DFT results

According to DFT-r2SCAN, monoclinic C14H8O2 in #14 (at 1 GPa) has a calculated band-gap energy of 2.24 eV.

As measured, SrSnO3 (Pnma) at ambient pressure has a band gap of 3.88 eV (powder, optical absorption edge). At the LC-ωPBE level, SrSnO3 in Imma (at 2.5 GPa) shows a calculated band-gap energy of 9.25 eV.